Calculated properties

formula; space group; case; method; atomic volume [Å³ per atom]; experiment
Ge6SiO8; F-43m; -; HSE06 hybrid DFT; 16.2; -
IrPb; P63/mmc; -; GGA-PBEsol; 20.6; volume 19.21 Å³/atom (diffraction)
ScSeF; P63mc; -; HSE12; 17.7; -
Al2NP; R3m; at 6 GPa; TM; 14.1; -